cubic Na3SbSe4 (space group I-43m) was studied in HSE06, where its volume equals 26.4 Å³/atom. Experiment gives it a volume of 26.38 Å³/atom (diffraction).
orthorhombic Mo$_{2}$AsP (space group Pmn2$_{1}$) was studied in PET-MAD-S 1.6 (machine-learned potential), where its volume equals 15.4 Å³/atom.
Within LDA, hexagonal tricobalt nitride (space group P6$_{3}$22) is found to have a volume of 9.0 Å³/atom.
monoclinic zirconium disulfide (space group P2$_{1}$/c) was studied in r²SCAN, where its volume equals 20.7 Å³/atom.
Within PBEsol, rhombohedral Ca-Pd-Au compound Ca$_{2}$Pd$_{3}$Au (space group R$\bar{3}$m) is found to have a volume of 18.9 Å³/atom.
tetragonal BaCuSiGe$_{2}$ (space group I4mm) was studied in r²SCAN, where its volume equals 20.4 Å³/atom.
NaLi2YP2 (space group P-3m1) was studied in r²SCAN, where its volume equals 17.6 Å³/atom.
tetragonal BaLaCuO$_{4}$ (barium lanthanum copper oxide) (space group I4mm) was studied in MACE-MPA-0 (machine-learned potential), where its volume equals 14.7 Å³/atom.
Within HSEsol, wurtzite CdTe (space group P63mc) (at 4 GPa) is found to have a volume of 31.5 Å³/atom. Experiment gives CdTe (F-43m) at ambient pressure a volume of 34.01 Å³/atom (diffraction).
Pb2Fe2OS2F2 (space group I4/mmm) (at 2 GPa) was studied in HISS, where its volume equals 16.3 Å³/atom.
Within LDA, beta-Sn (space group I41/amd) (+1% biaxial strain in the (110) plane) is found to have a volume of 27.0 Å³/atom. Experimentally, unstrained Sn (I41/amd) has a volume of 27.05 Å³/atom (diffraction).
Within HSE12, rhombohedral TeS$_{3}$ (space group R$\bar{3}$c) is found to have a volume of 20.5 Å³/atom.
Within rev-vdW-DF2, rhombohedral Te$_{2}$As$_{2}$S (space group R$\bar{3}$m) is found to have a volume of 25.6 Å³/atom.
cubic Ti-Rh-Ir-In compound TiRhIrIn (space group F$\bar{4}$3m) was studied in PBEsol, where its volume equals 15.4 Å³/atom.
Ga3InP3Sb (space group Amm2) was studied in PBEsol, where its volume equals 23.4 Å³/atom.
Within PET-OMat-S (machine-learned potential), L12 TiNi3 (space group Pm-3m) is found to have a volume of 11.7 Å³/atom. In experiments on TiNi3 (P63/mmc), the volume is 11.67 Å³/atom (diffraction).
Within r²SCAN, orthorhombic Ti-Mn-Fe-Pt compound Ti$_{2}$MnFePt$_{4}$ (space group Cmmm) is found to have a volume of 14.7 Å³/atom.
Within r²SCAN, InGaAl2P4 (space group P-4m2) is found to have a volume of 21.6 Å³/atom.
Within HSE06, Ba2ZnCuP2 (space group P-6m2) is found to have a volume of 24.2 Å³/atom.
Ta2NbIr (space group Ama2) was studied in r²SCAN, where its volume equals 17.0 Å³/atom.
Nb2PdSi2 (space group Immm) (+0.75% uniaxial strain along [100]) was studied in PET-OMat-S (machine-learned potential), where its volume equals 15.6 Å³/atom.
Within PBEsol, rhombohedral SnSi$_{3}$ (tin silicide) (space group R3m) is found to have a volume of 23.3 Å³/atom.
Within MS-B86bl, MgAl5 (space group P1) is found to have a volume of 17.6 Å³/atom.
trigonal Cd-Cu compound Cd$_{5}$Cu (space group P$\bar{3}$m1) was studied in PET-MAD-S 1.6 (machine-learned potential), where its volume equals 19.6 Å³/atom.